With PBEsol, we obtain for orthorhombic Mo2TiReTe8 (Pmm2) (remark: doubtful: it includes the strain energy of another functional's geometry) a formation energy of -0.15 eV/atom. With r2SCAN, we obtain for rhombohedral ordered In0.625Al0.375P (R3m) (remark: doubtful) an electron band mass of 0.40 mₑ. Calculations on tetragonal Sb4GaNAs4 (I-4) with AM05 yield an electronic density of states near the Fermi level (within about 0.2 eV) of 0.214 states/eV per atom. Calculations on tetragonal AuRb5I4 (I4/mmm) with PET-MAD-S 1.6+D3(BJ) (machine-learned potential) (remark: without LO-TO splitting) yield a highest-frequency Γ mode without LO–TO splitting of 98 1/cm. With r2SCAN, we obtain for Rh3Cu6InSn2 (C2/m) a density of 10.15 g/cm³, an average nearest-neighbour interatomic distance of 2.689 Å, a unit-cell parameter a of 9.496 Å, a unit-cell edge length b of 5.392 Å, a lattice constant c of 6.663 Å and a β (conventional cell) of 91.24 deg. With mBEEF, we obtain for monoclinic LuNaAs2O7 (C2) a formation energy of -2.23 eV/atom. With LDA, we obtain for rhombohedral TiHf2S3Se3 (R3) an average volume per atom of 20.9 A^3/atom. With HSE06, we obtain for trigonal AlB2P2Sb (P3m1) an electron band mass of 0.35 mₑ. With GW (G0W0 from PBE), we obtain for InAlN2 (P-4m2) (at 3 GPa) a computed band gap Eg of 2.20 eV. Experimentally, Al0.5In0.5N (alloy, wurtzite, P63mc) has an optical gap of 2.56 eV (film, sputtered on sapphire, degenerate n-type 10^20-10^21 cm-3, Burstein-Moss shifted). With PBEsol, we obtain for trigonal CdP2O6 (cadmium metaphosphate) (P-31m) a Debye characteristic temperature from elastic data of 645.2 K. With r2SCAN, we obtain for monoclinic In3Sc6CdMg2 (C2/m) (+1.2% biaxial strain in the (100) plane) a unit-cell parameter a of 10.58 Å, a unit-cell edge length b of 6.565 Å, a lattice constant c of 7.860 Å, a density of 4.742 g/cm³, an average nearest-neighbour interatomic distance of 3.106 Å and a shortest center-to-vertex distance in the Cd coordination polyhedron of 3.102 Å. Calculations on trigonal Pt2ZrSe4Te2 (P3m1) with r2SCAN+D3(BJ) yield an average volume per atom of 23.8 A^3/atom. With WC, we obtain for tetragonal Cs2SI4Br2 (I4/mmm) a computed band gap Eg of 0.43 eV. With r2SCAN+SOC, we obtain for In5PAs2Sb2 (C2/m) (+2.25% shear strain between [001] and [010]) an electronic density of states near the Fermi level (within about 0.2 eV) of 0.453 states/eV per atom. With OFR2, we obtain for tetragonal CdHfSc2C (P4/mmm) an average volume per atom of 18.2 A^3/atom. With r2SCAN, we obtain for BaSrCuAg (F-43m) an electronic density of states near the Fermi level (within about 0.2 eV) of 0.749 states/eV per atom, a Fermi velocity averaged over the Fermi surface of 4.921 10⁵ m/s, a directionally averaged bare plasma frequency of 4.327 eV and a ⟨ρλ⟩ (orientational average) of 14.17 10⁻¹⁶ Ω m². With rSCAN, we obtain for SnSi7 (Pmm2) an average volume per atom of 21.7 A^3/atom. Calculations on tetragonal Ir3Ti2La (P4/mmm) with HISS yield a softest optical mode frequency at q = 0 (negative if unstable) of 79.16 1/cm. Calculations on rhombohedral HfMgN2 (R-3m) with SevenNet-l3i5 (machine-learned potential) yield an average volume per atom of 11.4 A^3/atom. With SevenNet-0 (machine-learned potential), we obtain for tetragonal AgRuLu2C (P4/mmm) a stiffness matrix element C44 of 8.54 GPa, an isotropic Poisson ratio (VRH) of 0.405, an aggregate compressional wave velocity VP of 3.747 km/s, a shear sound speed (polycrystalline) of 1.496 km/s and a Debye characteristic temperature from elastic data of 191.5 K. With r2SCAN+D3(BJ), we obtain for beta-molybdenum digermanide (I4/mmm) (-0.8% uniaxial strain along [001]) an average volume per atom of 14.7 A^3/atom. Measurements on unstrained MoGe2 (Pnma) find a volume of 15.65 Å³/atom (diffraction). With PBEsol, we obtain for D03 Fe3Ge (+1% biaxial strain in the (110) plane) a net magnetic moment μ of 1.29 Bohr magnetons per atom. As measured, unstrained Fe3Ge (Fm-3m) has a saturation moment per atom of 1.323 μB (saturation magnetisation). With SevenNet-0 (machine-learned potential), we obtain for rhombohedral MgRb4P2 (R-3m) a softest optical mode frequency at q = 0 (negative if unstable) of 38.25 1/cm. With PBEsol, we obtain for tetragonal PbMnAg2S4 (I-42m) a formation energy of -0.27 eV/atom. Calculations on tetragonal In2Au2Y (I4/mmm) with PET-OMat-S (machine-learned potential) yield a softest optical mode frequency at q = 0 (negative if unstable) of 32.92 1/cm. With rVV10, we obtain for monoclinic PbZr2GeS6Se2 (Cm) a bulk modulus K of 27 GPa. Calculations on monoclinic Fe3Co2 (C2/m) (+1.2% biaxial strain in the (001) plane) with r2SCAN (remark: without LO-TO splitting) yield a highest-frequency Γ mode without LO–TO splitting of 288 1/cm. With r2SCAN, we obtain for orthorhombic Ni5Sb (Cmmm) (remark: without LO-TO splitting) a highest-frequency Γ mode without LO–TO splitting of 268 1/cm. Calculations on AgCrO2 (Cmcm) with HSE06 yield an average volume per atom of 12.0 A^3/atom. Experiment gives AgCrO2 (R-3m) a volume of 11.90 Å³/atom (diffraction). With PBEsol, we obtain for Al5NP3As (R3m) (remark: without LO-TO splitting) a highest-frequency Γ mode without LO–TO splitting of 680 1/cm. With PBEsol, we obtain for tetragonal ordered LiIn0.5Ga0.5Se2 (I-4) a computed direct band gap of 1.845 eV. Calculations on cubic BaZrF6 (barium hexafluorozirconate) (Fm-3m) with DD-RSH-CAM yield a computed band gap Eg of 13.86 eV.